[PBEsol] GaAlO3 in P-1, Pb substituting for Al, 1 in 6: substitution energy = 7.08 eV
[PBEsol] triclinic Cd4Zn2Te5S in #1: volume = 30.1 Å³/atom
[AM05] Sb3In2 in P-3m1: density of states within about 0.2 eV of the Fermi level = 0.463 states/eV per atom
[MACE-MPA-0 (machine-learned potential)] cubic niobium carbide in #216: volume = 14.2 Å³/atom; vs measured: NbC (Fm-3m): volume 11.16 Å³/atom (diffraction)
[PBEsol] orthorhombic silica in #33, (100) slab, 5.1 Å thick film: surface energy = 0.71 J/m2; vs measured: SiO2 (phase not stated): mean surface energy 0.307 J/m² (silica)
[PBE] orthorhombic VCoSi in #62, (100) slab, 6.0 Å thick film: surface energy = 3.05 J/m2
[PBEsol] stannite copper zinc germanium sulfide, Cu_i[0] center, 32-site supercell: calculated widest gap near the Fermi level = 0.208 eV, calculated gap between filled and empty levels = 0.000 eV; vs measured: undoped Cu2ZnGeS4 (stannite, I-42m): band gap 2.25 eV (300 K, direct)
[PBEsol] trigonal Si3C2Ge in #156, Bi_Ge center, sublattice concentration 1/4: density of states within about 0.4 eV of the Fermi level = 0.215 states/eV per atom
[PBEsol] FeNiB in Ima2, (010) surface, 10.0 Å film: work function = 4.05 eV
[PBEsol] trigonal HfZrTiN3 in #156, Ti_Zr[0] center, 24-atom cell, μi = μi(pure element): formation energy = 0.23 eV
[r2SCAN] monoclinic TaNb3AsP3 in #8, (010) slab, 8.4 Å thick film: calculated band gap = 0.00 eV
[PBEsol] monoclinic Ta2VC3 in #15, (010) slab, 4.6 Å thick film: work function = 4.30 eV
[PBEsol] Pt2Si in I4/mmm, (100) surface, 5.9 Å film: work function = 5.12 eV; vs measured: Pt2Si (I4/mmm): work function 5.6 eV (approximate mid-value of reported values)
[PBEsol] rhombohedral Si2CGe in #160: lattice constant a = 3.406 Å, lattice constant c = 35.57 Å, density = 3.926 g/cm³, mean distance to the nearest neighbour = 2.054 Å, shortest distance between two atoms = 1.888 Å
[r2SCAN] rhombohedral LuScPt2Bi2 in #160, Zn_Pt center (next to 4 Bi, 3 Lu and 1 Sc), sublattice concentration 1/8 (remark: doubtful): density of states within about 0.4 eV of the Fermi level = 0.287 states/eV per atom
[LDA] tetragonal Fe2CuNi in #123: density of states within about 0.2 eV of the Fermi level = 0.768 states/eV per atom, mean Fermi velocity = 3.757 10⁵ m/s, spin polarisation near the Fermi level = -60.55 %, largest spin moment on one atom = 2.780 μB
[LDA] monoclinic LaYSc2O6 in #8: lowest optical phonon at the zone centre (negative if imaginary) = 72.50 cm⁻¹
[PBE] trigonal Mo3CrN4 in #164, N_i[0] center, 32-atom cell, μi = μi(pure element) (remark: doubtful): formation energy = 2.38 eV
[PBE] tetragonal tungsten digermanide in #139, (110) slab, 14.0 Å thick film: surface energy = 1.63 J/m2
[PBE] trigonal TiCoNi2Al2 in #156, (11-20) slab, 6.2 Å thick film: surface energy = 1.80 J/m2
[SevenNet-0 (machine-learned potential)] tetragonal HfTiN2 in #123, Se_N center (next to 2 Hf and 4 Ti), sublattice concentration 1/16: substitution energy = 3.77 eV
[RPBE] L11 NiCu in #166: mean Fermi velocity = 3.535 10⁵ m/s
[HSE06] trigonal BAlN2 in #156, (11-20) slab, 4.3 Å thick film: ionization energy = 5.71 eV
[LDA] Mo in Im-3m, (001) surface, 6.3 Å film: work function = 4.15 eV; vs measured: work function 4.53 eV (bcc, single crystal, (001) face)